Simulation summary

compound & symmetry & case & functional & remark & cell volume per atom [Å3/atom] & measured \\
\hline
Mg2Sc2Co & #139 & pressure: 2 GPa & LAK & - & 20.1 & - \\
CoCu3 & #59 & - & r2SCAN & not the ground state; doubtful: the cell isn't fully relaxed & 11.4 & - \\
C4H5N3O5 & P-1 & - & rVV10 & - & 9.5 & volume = 9.84 Å³/atom (170 K, diffraction) \\
Pb2VMo2Se10 & P-3m1 & - & rVV10 & - & 23.7 & - \\
C2Cl3N & #14 & pressure: 1.5 GPa & rVV10 & - & 18.3 & - \\
Sc4Te3S4 & #12 & - & PET-OMat-S (machine-learned potential) & - & 23.9 & - \\
SrAu2B2 & Fddd & - & PET-OMat-S (machine-learned potential) & doubtful: it relaxed to a cell whose proportions differ from the given one's by over 8% & 17.3 & - \\
VNi7Ge2 & I4/mmm & at 6 GPa & SevenNet-0 (machine-learned potential) & - & 12.3 & - \\